Computed values

Compound & Space group & System & Functional & Remark & Result & measured \\
\hline
tetragonal CrKF2Cl2 & P4/mmm & - & MACE-MPA-0 (machine-learned potential) & not the ground state & bulk modulus 44 GPa & - \\
tetragonal copper aluminum ditelluride & I-42d & ε_[100] = +1.6%, uniaxial & hybrid DFT (HSE06) & - & c lattice constant 11.94 angstrom; ρ 5.165 g/cm³; mean nearest-neighbour (NN) spacing 2.617 angstrom; minimum distance from Cu to its nearest neighbors 2.611 angstrom; longest Cu bond length in the first coordination shell 2.612 angstrom; mean transverse strain ε_trans -0.471 % & unstrained CuAlTe2 (chalcopyrite, I-42d): a = 5.976, c = 11.8 Å (298 K), density 5.47 g/cm³ (298 K) \\
cubic AlCaBr6 & Fm-3m & - & DFT (r2SCAN) & - & cell parameter a 10.67 angstrom; ρ 2.985 g/cm³; mean nearest-neighbour (NN) spacing 2.523 angstrom & - \\
rhombohedral Cu7Nb6 & R-3m & - & DFT (r2SCAN) & - & ρ 8.892 g/cm³; mean nearest-neighbour (NN) spacing 2.548 angstrom; cell parameter a 4.940 angstrom; c lattice constant 26.57 angstrom; average distance from the Cu site to its first coordination shell 2.662 angstrom & - \\
monoclinic C7H8S & P2_1 & +2.4% (010) biaxial strain & HSE06+D3(BJ) & - & calculated Eg^dir 4.686 eV; directional harmonic mean hole mass ⟨1/mh*⟩⁻¹ 5.752 m0 & - \\
rhombohedral ScCdPS & R3m & lattice fixed to that of CdInPS & PET-OMAD-S (machine-learned potential) & - & bulk modulus 63 GPa & - \\
Co3Sn2S2 & R-3m & -1.5% biaxial strain in the (10-10) plane & DFT-PBEsol & - & average DOS within approximately ±0.2 eV of the Fermi level 0.531 states/eV per atom; spin polarization near the Fermi level 21.48 %; largest local magnetic moment (spin contribution) 0.334 Bohr magnetons; energy difference ΔE with respect to the unstrained lattice 5.287 meV/atom; ⟨σ∥⟩ (tension positive) -3.763 GPa & unstrained Co3Sn2S2 (rhombohedral shandite, R-3m): ordered moment 0.3 μB (for Co, earlier transport measurements as cited) \\
Ge3Bi2Se6 & R3m & - & r2SCAN+rVV10 & - & average volume per atom 25.7 Å^3/atom & - \\